Computed values

We ran HSE06 on a (110) slab of PbSn2SSe2 (I4/mmm) (14.8 Å thin film) and found that its calculated band gap is 0.4 eV.

When a (010) slab of TaCo (Cmcm) (8.3 Å thin film) is calculated with AM05, the calculated band gap is 0.0 eV.

We ran PBEsol on a (010) slab of Ta2NiGe (P2_1/m) (3.6 Å thin film) and found that its calculated band gap is 0.0 eV.

We ran PBEsol on the (11-20) surface of RbGeO6I (P312) (10.1 Å film) and found that its calculated band gap is 1.0 eV.

When TaNb4Ru5 (P4/m) is calculated with HSE06, the calculated band gap is 0.0 eV.

We ran PBE0-1/3 on Cd2Hg3S2Te3 (Cm) and found that its calculated band gap is 0.5 eV.

When MgCd3Te3Se (R3m) is calculated with HSE06, the calculated band gap is 1.8 eV.

We ran BEEF-vdW on a (100) slab of PdAu3In2 (C2/m) (17.8 Å thin film) and found that its calculated band gap is 0.0 eV.

When a (001) slab of YbNiGa (Pnma) (7.3 Å thin film) is calculated with PBEsol, the calculated band gap is 0.0 eV.

We ran PBEsol on LaPdPt3Al3 (P2/m) and found that its calculated band gap is 0.0 eV.

When RhPt2Sn4 (R-3m) is calculated with r2SCAN, the calculated band gap is 0.0 eV.

When LaPdAuSn2 (P2_1/m) is calculated with HSE06, the calculated band gap is 0.0 eV.

We ran HSEsol on Pt2Ni8Ga (C2/m) and found that its calculated band gap is 0.0 eV.

We ran HSE06 on Zr3Ga5 (Cmcm) and found that its calculated band gap is 0.0 eV.

When a (010) slab of KTlCdSnTe4 (I222) (8.4 Å thin film) is calculated with PBEsol, the calculated band gap is 1.4 eV.

When a (010) slab of Ag5Sn (Cmmm) (18.1 Å thin film) is calculated with PBEsol, the calculated band gap is 0.0 eV.

When the (100) surface of VNiSi (Pnma) (14.8 Å film) is calculated with r2SCAN, the calculated band gap is 0.0 eV.

When Ti2Ta5 (I4/mmm) is calculated with r2SCAN, the calculated band gap is 0.0 eV.

We ran r2SCAN+rVV10 on Rb2LiRhBr6 (P-3m1) and found that its calculated band gap is 1.7 eV.

We ran HSE12 on Mg3N2 (P6_3/mmc) and found that its calculated band gap is 2.9 eV. Measurements on Mg3N2 (anti-bixbyite, Ia-3) find a band gap of 2.8 eV.

When a (010) slab of Sr2SbSnP (P2_1/m) (13.2 Å thin film) is calculated with optB88-vdW, the calculated band gap is 0.4 eV.

We ran PBEsol on a (100)-oriented slab of SrMgAg (ca. 8 Å thick, in the ordered crystal's own setting, outermost Ag sites occupied by Au) and found that its calculated band gap is 0.0 eV.

When the (100) surface of SrCuO2 (Cmcm) (7.2 Å film) is calculated with HISS, the calculated band gap is 0.0 eV. When bulk SrCuO2 (Cmcm) is measured, the band gap is 1.42 eV (single crystal, 300 K, polarized absorption).

When the (010) surface of PbCdSnTe3 (Imm2) (6.3 Å film) is calculated with HSE06, the calculated band gap is 0.7 eV.

We ran PBEsol on a (10-10) slab of Ta2IrAl3 (P6_3/mmc) (8.9 Å thin film) and found that its calculated band gap is 0.0 eV.

We ran r2SCAN on the (110) surface of Pb3Sn2S4Se (I4mm) (11.7 Å film) and found that its calculated band gap is 0.9 eV.

We ran HSE06 on a (0001) slab of Y2Pt6Si (R-3m) (5.8 Å thin film) and found that its calculated band gap is 0.0 eV.

We ran optPBE-vdW on NbV2Cr21 (C2/m) and found that its calculated band gap is 0.0 eV.

When MnFe2PtNi2 (P4mm) is calculated with HISS (remark: not the ground state), the calculated band gap is 0.0 eV.

We ran HSE06 on the (010) surface of TaV5C6 (C2/m) (13.3 Å film) and found that its calculated band gap is 0.0 eV.

When a (110) slab of Mg3HfNi4 (P4/mmm) (10.9 Å thin film) is calculated with HSE06, the calculated band gap is 0.0 eV.

We ran r2SCAN0 on Zr4Cu2Au2AlGa3 (Cmm2) (remark: doubtful: the k-mesh, or the interpolation on it, may be too coarse) and found that its calculated band gap is 0.4 eV.